DFT results

Compound & Symmetry & experimental value & Method & Result \\
\hline
tetragonal ThMnSiO & P4/nmm & - & r2SCAN & volume 17.3 A^3/atom \\
rhombohedral CrVO3 & R-3 & - & r2SCAN+U & maximum local magnetic moment 2.41 μB; spontaneous magnetization 0.00 T; energy of the lowest non-ferromagnetic order relative to the ferromagnetic state -22 meV per magnetic atom \\
rhombohedral FeF3 & R32 & FeF3 (Fd-3m): ordered moment = 3.32 μB (for Fe, by neutron scattering); FeF3 (R-3c): saturation magnetisation = 0.00402 T (300 K, weak ferromagnetic moment) & r2SCAN+U & maximum local magnetic moment 4.08 μB; spontaneous magnetization 0.00 T; energy of the lowest non-ferromagnetic order relative to the ferromagnetic state -123 meV per magnetic atom \\
tetragonal Ca9Sb4As2O2 & I4/m & - & HSE06 & calculated minimum direct energy gap 1.41 eV \\
rhombohedral Sc2CBr & R3m & - & r2SCAN & maximum local magnetic moment 0.14 μB; spontaneous magnetization 0.09 T; abs((N_↑ − N_↓)/(N_↑ + N_↓)) at EF 18 %; energy of the lowest non-ferromagnetic order relative to the ferromagnetic state 6.4 meV per magnetic atom \\
La2Co15Br2 & P-3 & - & r2SCAN & volume 16.7 A^3/atom \\
tetragonal MnO & I-4m2 & - & r2SCAN & magnetic moment 0.00 μ_B/atom \\
tetragonal SrSi(BO3)2 & I-42d & - & HSE06 & calculated energy gap 6.82 eV \\